When RbTlO2 (R-3m) is calculated with PBEsol, the calculated smallest direct gap is 1.059 eV.
We ran LDA (VWN) on Sc4GaN5 (Immm) and found that its calculated smallest direct gap is 0.717 eV.
When magnesium bromide (R-3m) is calculated with HSEsol, the calculated smallest direct gap is 5.480 eV. Measurements on MgBr2 (P-3m1) find a band gap of 8.2 eV.
We ran LDA on laughing gas (Pnma) and found that its calculated smallest direct gap is 5.605 eV.
We ran RS-DDH on BaTiN2 (P4/nmm) (constrained to the BaHfN2 lattice) and found that its calculated smallest direct gap is 2.139 eV.
We ran SG4 on Mg5STe4 (I-4) and found that its calculated smallest direct gap is 2.307 eV.
We ran r2SCAN+SOC on MgZnGeS4 (I-4) (+1.2% strain applied along the [110] axis) and found that its calculated smallest direct gap is 2.847 eV.
We ran HSEsol on cadmium aluminate (P-42m) and found that its calculated smallest direct gap is 4.092 eV.
When Li2SnGeSe3S (Cm) is calculated with PBE0, the calculated smallest direct gap is 3.046 eV.
We ran HSE06 on rhombohedral LAO (+1.6% isotropic strain within the (10-10) plane) and found that its calculated smallest direct gap is 5.158 eV. Measurements on unstrained LaAlO3 (R-3c) find a band gap of 5.6 eV (single crystal, optical measurement).
We ran PBEsol on Ag2CdSiTe4 (I-42m) and found that its calculated smallest direct gap is 0.229 eV.
When Zn2OS (Cm) is calculated with HSE06, the calculated smallest direct gap is 2.134 eV.
We ran r2SCAN+rVV10 on CaBi2O4 (R-3m) (constrained to the SrBi2O4 lattice) and found that its calculated smallest direct gap is 2.824 eV.
When B2PAs (P-4m2) is calculated with PBEsol, the calculated smallest direct gap is 1.231 eV.
We ran RS-DDH on CS14 (R-3m) and found that its calculated smallest direct gap is 4.621 eV.
When SiGe (P3m1) (under 4.5 GPa) is calculated with LDA, the calculated smallest direct gap is 1.011 eV.
We ran HSE06 on InGaN2 (I-42d) (+1% isotropic strain within the (001) plane) and found that its calculated smallest direct gap is 1.408 eV. In the lab, In0.5Ga0.5N (alloy, wurtzite, P63mc) shows a band gap of 1.75 eV (film, 295 K, optical absorption).
We ran TM on Al2BAs3 (Imm2) (+0.5% isotropic strain within the (100) plane) and found that its calculated smallest direct gap is 1.022 eV.
We ran GLLB-SC on BeCN2 (I-42d) (under 3 GPa) and found that its calculated smallest direct gap is 6.775 eV.
When KNaMgTe2 (I-4m2) is calculated with GW (G0W0@r2SCAN), the calculated smallest direct gap is 3.396 eV.
When Al3P2Sb (I-4m2) (uniaxially strained by +2% along [001], zero transverse strain) is calculated with GW (G0W0@r2SCAN), the calculated smallest direct gap is 2.024 eV.
We ran PBE0 on KGeO6I (P312) and found that its calculated smallest direct gap is 5.664 eV.
When Mg4ZnO5 (Immm) (at 8 GPa) is calculated with HSE06, the calculated smallest direct gap is 5.843 eV.
We ran r2SCAN on cubic KTO (sheared by +3.6% between the [110] and [001] axes) and found that its calculated smallest direct gap is 3.119 eV. Experiment gives unstrained KTaO3 (Pm-3m) a smallest direct gap of 4.35 eV (single crystal, spectroscopic ellipsometry).
We ran HSE06 on cesium tin iodide (I4/mcm) and found that its calculated smallest direct gap is 0.886 eV.
When BeNaAgSiSe4 (I-4) (-0.8% strain applied along the [110] axis) is calculated with RS-DDH, the calculated smallest direct gap is 2.866 eV.
We ran GLLB-SC on Al2BP3 (I-4m2) (+6.75% shear strain between [110] and [001]) and found that its calculated smallest direct gap is 1.642 eV.
When Cd3ZnTe4 (P-43m) is calculated with HSE06, the calculated smallest direct gap is 1.661 eV.
When Ag2PdS2 (Cmc2_1) (constrained to the Na2PdS2 lattice) is calculated with HSEsol, the calculated smallest direct gap is 1.464 eV.
We ran HSE06 on Al2PAsO8 (Cmmm) (sheared by +3.6% between the [001] and [100] axes) and found that its calculated smallest direct gap is 4.116 eV, its energy relative to the unstrained cell is 8.478 meV/atom and its shear stress is 8.948 GPa.
We ran HSE06 on RuBiSe (P21/c) and found that its calculated smallest direct gap is 1.024 eV.
We ran HLE17 on CdZnS2 (P3m1) and found that its calculated smallest direct gap is 2.319 eV.